Calculations on BaCuZn2 in R3m with vdW-DF-C09 yield a calculated VBM–CBM gap of 0.0 eV.
Calculations on tin dibromide in No. 62 (-3% uniaxial strain along [001]) with evGW@r2SCAN yield a calculated VBM–CBM gap of 3.8 eV. As measured, unstrained SnBr2 (Pnma) has a band gap of 3.4 eV (powder, 300 K, diffuse reflectance).
Calculations on palladium monotelluride in No. 225 (+1% biaxial strain in the (001) plane) with GGA-PBEsol yield a calculated VBM–CBM gap of 0.0 eV. In experiments on unstrained PdTe (NiAs type, P63/mmc), the band gap is 0 eV (a metal, no gap).
Calculations on Mg2Y6N in No. 225 (-2.4% biaxial strain in the (001) plane, other dimensions held) with HSE yield a calculated VBM–CBM gap of 0.0 eV.
With HSE06+D3(BJ), we obtain for AlGaPbBr6 in No. 146 (-0.5% uniaxial strain along [11-20]) a calculated VBM–CBM gap of 3.6 eV.
Calculations on HfWCSi in No. 160 with GGA-PBEsol yield a calculated VBM–CBM gap of 0.0 eV.
Calculations on beta-cristobalite silicon(IV) oxide in No. 122 with r²SCAN yield a calculated VBM–CBM gap of 6.5 eV. As measured, SiO2 (hexagonal, P3121) has a band gap of 8.9 eV (direct).
With HISS, we obtain for C8H5NiS5 in P21 (at 1.5 GPa) a calculated VBM–CBM gap of 1.4 eV.
Calculations on PbHg2ZnTe4 in No. 160 with evGW0@r2SCAN yield a calculated VBM–CBM gap of 0.8 eV.
With r²SCAN, we obtain for K2Pd2CoS4 in No. 69 (spins ferromagnetic) a calculated VBM–CBM gap of 0.4 eV.
With TM, we obtain for MgSiB4 in No. 191 a calculated VBM–CBM gap of 0.0 eV.
Calculations on Bi3PS3Te3 in No. 6 with HSE yield a calculated VBM–CBM gap of 0.4 eV.
Calculations on titanium trisulphide in No. 63 with B1WC yield a calculated VBM–CBM gap of 1.1 eV. In experiments on TiS3 (P21/m), the optical gap is 1.07 eV (at an unstated temperature, from the photocurrent's spectrum, on interconnected ribbons).
With optB88-vdW+SOC, we obtain for Pt3Ni5 in No. 123 a calculated VBM–CBM gap of 0.0 eV.
Calculations on K2MgCl2I2 in No. 139 with LMBJ yield a calculated VBM–CBM gap of 5.1 eV.
Calculations on Au2Ag6Bi in No. 71 with HSE yield a calculated VBM–CBM gap of 0.0 eV.